Computed values

[DFT (PBE)] TiSiO4 (F-43m, #216): ν (Hill average) = 0.393, v_L (polycrystal) = 8.869 km/s, S-wave velocity of the polycrystalline material = 3.731 km/s, Θ_D (elastic) = 455.7 K
[DFT (PBE)] FeCoNi2 (F-43m), at 3 GPa: cell parameter a = 5.609 Å, mass density = 8.741 g/cm3, avg. NN distance r_NN = 2.429 Å, smallest first-neighbour distance of cobalt = 2.429 Å, maximum first-shell bond length around cobalt = 2.429 Å, volume change = -1.516 %
[SevenNet-l3i5 (machine-learned potential)] CaSeO4 (F-43m, #216): lowest zone-center optical phonon frequency (negative if imaginary) = -243.1 cm^-1
[DFT (PBEsol)] HfTiO4 (I41md), +0.75% biaxial strain in the (001) plane: mean atomic volume = 11.6 Å³/atom
[DFT (PBEsol)] Rb3CrF6 (I4/mmm, #139): mass density = 3.667 g/cm3, avg. NN distance r_NN = 2.145 Å, cell parameter a = 6.403 Å, unit cell dimension c = 9.331 Å, ⟨d_NN⟩ (Cr site, 4-fold coordination) = 1.893 Å
[PET-OMat-S+D3(BJ) (machine-learned potential)] InN: elastic stiffness coefficient c44 = 52.77 GPa, ν (Hill average) = 0.308, Vickers hardness H_V from an empirical formula = 8.541 GPa, v_L (polycrystal) = 5.478 km/s, S-wave velocity of the polycrystalline material = 2.886 km/s, Θ_D (elastic) = 383.3 K; vs measured: Vickers hardness 11.2 GPa, Debye temperature 660 K (wurtzite, calorimetric, calorimetry); InN (P63mc): C44 55 GPa (film, grazing-incidence inelastic x-ray scattering)
[DFT (PBE)] Na3Cl2I (P-3m1), +2.4% biaxial strain in the (0001) plane: out-of-plane strain ε_⊥ for the (0001) orientation = -2.006 %
[r2SCAN meta-GGA] CuCo3Cr4O12 (R3): magnetization M = 0.65 Bohr magnetons per atom
[WC] Rb2Cs2PBr (R-3m): calculated band gap = 0.00 eV
[PW91] WMoZn12 (R-3m, #166), biaxial ε_∥ = -3%, (0001) plane: magnetization M = 0.03 Bohr magnetons per atom
[r2SCAN meta-GGA] ZrSi4CGe4 (Imm2): mass density = 4.209 g/cm3, avg. NN distance r_NN = 2.266 Å, cell parameter a = 3.661 Å, b lattice parameter = 3.899 Å, unit cell dimension c = 27.97 Å, ⟨d_NN⟩ (Zr site, 2-fold coordination) = 2.169 Å
[SevenNet-l3i5 (machine-learned potential)] SrPbTi2O6 (Pmm2, #25), +2.4% [010] uniaxial strain: energy difference ΔE with respect to the unstrained lattice = 2.842 meV atom⁻¹, tension-positive uniaxial stress = 2.758 GPa
[r2SCAN meta-GGA] In2Al5PAs6 (Cm, #8): calculated direct gap E_g,dir = 1.703 eV
[DFT (PBE)] HgInGaTe4 (I-4): elastic stiffness coefficient c13 = 18.74 GPa, elastic stiffness coefficient c33 = 34.95 GPa, elastic stiffness coefficient c44 = 18.70 GPa, ν (Hill average) = 0.259, v_L (polycrystal) = 2.580 km/s, S-wave velocity of the polycrystalline material = 1.472 km/s
[DFT (PBEsol)] Ge4C (I-4m2, #119): D(E) averaged from about 0.2 eV below to about 0.2 eV above E_F = 0.095 states/eV per atom
[rVV10] WSeTe (P-3m1, #164): calculated direct gap E_g,dir = 1.196 eV
[GFN1-xTB (tight binding)] Ga2AlAs3 (P3m1, #156), +3% (0001) biaxial strain, out-of-plane dimension fixed: energy difference ΔE with respect to the unstrained lattice = 16.16 meV atom⁻¹, direction-averaged in-plane stress σ_ip (positive for tension) = 3.542 GPa
[PBE0@PBE] Li8HfO6 (R-3, #148), biaxial ε_∥ = +1.2%, (11-20) plane: calculated direct gap E_g,dir = 8.013 eV
[MACE-MPA-0 (machine-learned potential)] HfZr (P-6m2, #187), pressurized to 3 GPa: mean atomic volume = 22.4 Å³/atom
[r2SCAN meta-GGA] cubic perovskite PbTiO3: hole conductivity effective mass (directional harmonic mean) = 0.452 m_0
[DFT-LDA] NbTaN2 (P-3m1, #164), in the unit cell of HfTaN2: calculated band gap = 0.00 eV
[DFT-LDA] WNb (Cmmm, #65), in the unit cell of WMo: calculated band gap = 0.00 eV
[DFT (PBEsol)] Co5Ga3Al2 (R-3m, #166): electronic density of states at the Fermi level N(E_F) = 0.581 states/eV per atom
[rSCAN] InGa3Al3Sb7 (Cm): calculated band gap = 0.88 eV